grattarolaite (Fe3PO7) (R3m): theory against experiment

Lattice constant c
- calculated, PBE+U: 6.917 Å
- calculated, DFT (PBE): 6.98 Å
- experiment: 6.863 Å (diffraction)
- experiment: 6.855 Å (grattarolaite)

Density
- calculated, DFT (PBE): 3.97 g/cm³
- calculated, r2SCAN+U+rVV10: 4.07 g/cm³
- calculated, r2SCAN meta-GGA: 4.07 g/cm³
- calculated, r2SCAN+U: 4.03 g/cm³
- calculated, HSE06 hybrid DFT: 4.05 g/cm³
- experiment: 4.06 g/cm³ (single crystal, 298 K, X-ray diffraction)

Volume
- calculated, r2SCAN+U: 11.63 Å³/atom
- calculated, DFT (PBE): 11.8 Å³/atom
- calculated, PBE+U: 12 Å³/atom
- calculated, HSE06 hybrid DFT: 11.58 Å³/atom
- calculated, r2SCAN+U+rVV10: 11.53 Å³/atom
- calculated, CHGNet 0.3.0 (machine-learned potential): 12.17 Å³/atom
- calculated, r2SCAN meta-GGA: 11.52 Å³/atom
- experiment: 11.54 Å³/atom (diffraction)

Lattice constant a
- calculated, DFT (PBE): 8.157 Å
- calculated, PBE+U: 8.129 Å
- experiment: 8.006 Å (diffraction)
- experiment: 7.999 Å (rhombohedral, hexagonal setting, 100 K, synchrotron X-ray powder diffraction)

Néel temperature
- calculated, r2SCAN+U: 203 K
- experiment: 163 K (by heat capacity and magnetisation, on a polycrystal)
- experiment: 175 K (magnetic susceptibility)